Formula, Symmetry, Method, Mean atomic volume [Å^3/atom], observed
zinc blende ZnSe, -, r²SCAN, 23, volume 22.55 Å³/atom (diffraction)
CsCdInTe3, C2/c, r2SCAN0, 41, "volume 39.58 Å³/atom (293 K, diffraction)"
half-Heusler LiZnP, -, PBE0, 16, volume 16.08 Å³/atom (diffraction)
orthorhombic PdS2, Pbca, r2SCAN+rVV10, 19, volume 18.99 Å³/atom (diffraction)
beta-MgMoO4, C2/m, vdW-DF2, 14, "volume 13.23 Å³/atom (293 K, diffraction)"
MnSn2, I4/mcm, r2SCAN+D3, 21, "volume 19.94 Å³/atom (157 K, diffraction)"
PtTe, R-3m, vdW-DF3-opt2, 23, volume 22.65 Å³/atom (diffraction)
Lu5Ge3, P63/mcm, "PET-OMat (a learned potential that was trained on PBE), at its own relaxed structure and not DFT's", 23, -